Computed values

MgO (magnesium oxide) by PBEsol, harmonic => lowest optical phonon at Γ (negative if imaginary) by PBEsol 387 cm⁻¹, highest phonon at Γ without the LO shift by PBEsol 387 cm⁻¹, lowest phonon among the waves that double the cell (negative if imaginary) by PBEsol 271 cm⁻¹, most imaginary phonon (negative, or 0 if there is none) by PBEsol 0 cm⁻¹, top of the phonon spectrum by PBEsol 692 cm⁻¹, mean phonon frequency by PBEsol 388 cm⁻¹; vs measured: highest zone-centre phonon 401 cm⁻¹ (rocksalt, powder, IR absorption)
marcasite-type osmium diantimonide, element: Sb by PBEsol, harmonic => lowest optical phonon at Γ (negative if imaginary) by PBEsol 93 cm⁻¹, highest phonon at Γ without the LO shift by PBEsol 233 cm⁻¹, lowest phonon among the waves that double the cell (negative if imaginary) by PBEsol 56 cm⁻¹, most imaginary phonon (negative, or 0 if there is none) by PBEsol 0 cm⁻¹, top of the phonon spectrum by PBEsol 240 cm⁻¹, mean phonon frequency by PBEsol 154 cm⁻¹
Ba4In10Sn13 in I-43m, element: Ba by PBEsol, harmonic => lowest optical phonon at Γ (negative if imaginary) by PBEsol 12 cm⁻¹, highest phonon at Γ without the LO shift by PBEsol 186 cm⁻¹, lowest phonon among the waves that double the cell (negative if imaginary) by PBEsol 13 cm⁻¹, most imaginary phonon (negative, or 0 if there is none) by PBEsol 0 cm⁻¹, top of the phonon spectrum by PBEsol 186 cm⁻¹, mean phonon frequency by PBEsol 92 cm⁻¹
HfB2O5 in P21/c by PBEsol, harmonic => lowest optical phonon at Γ (negative if imaginary) by PBEsol 113 cm⁻¹, highest phonon at Γ without the LO shift by PBEsol 1140 cm⁻¹, lowest phonon among the waves that double the cell (negative if imaginary) by PBEsol 74 cm⁻¹, most imaginary phonon (negative, or 0 if there is none) by PBEsol 0 cm⁻¹, top of the phonon spectrum by PBEsol 1293 cm⁻¹, mean phonon frequency by PBEsol 591 cm⁻¹
Mn4N5Zn in I4/m by PBEsol, harmonic => lowest optical phonon at Γ (negative if imaginary) by PBEsol 98 cm⁻¹, highest phonon at Γ without the LO shift by PBEsol 569 cm⁻¹, lowest phonon among the waves that double the cell (negative if imaginary) by PBEsol 63 cm⁻¹, most imaginary phonon (negative, or 0 if there is none) by PBEsol 0 cm⁻¹, top of the phonon spectrum by PBEsol 603 cm⁻¹, mean phonon frequency by PBEsol 304 cm⁻¹
Ta2B (ditantalum boride) in I4/mcm by PBEsol, harmonic => lowest optical phonon at Γ (negative if imaginary) by PBEsol -139 cm⁻¹, highest phonon at Γ without the LO shift by PBEsol 571 cm⁻¹, lowest phonon among the waves that double the cell (negative if imaginary) by PBEsol 8 cm⁻¹, most imaginary phonon (negative, or 0 if there is none) by PBEsol -139 cm⁻¹, top of the phonon spectrum by PBEsol 574 cm⁻¹
rock-salt TiC in Fm-3m by PBEsol, harmonic => lowest optical phonon at Γ (negative if imaginary) by PBEsol 542 cm⁻¹, highest phonon at Γ without the LO shift by PBEsol 542 cm⁻¹, lowest phonon among the waves that double the cell (negative if imaginary) by PBEsol 270 cm⁻¹, most imaginary phonon (negative, or 0 if there is none) by PBEsol 0 cm⁻¹, top of the phonon spectrum by PBEsol 732 cm⁻¹, mean phonon frequency by PBEsol 456 cm⁻¹
CsO3Pa in Pm-3m by PBEsol, harmonic => lowest optical phonon at Γ (negative if imaginary) by PBEsol 107 cm⁻¹, highest phonon at Γ without the LO shift by PBEsol 346 cm⁻¹, lowest phonon among the waves that double the cell (negative if imaginary) by PBEsol 76 cm⁻¹, most imaginary phonon (negative, or 0 if there is none) by PBEsol 0 cm⁻¹, top of the phonon spectrum by PBEsol 750 cm⁻¹, mean phonon frequency by PBEsol 231 cm⁻¹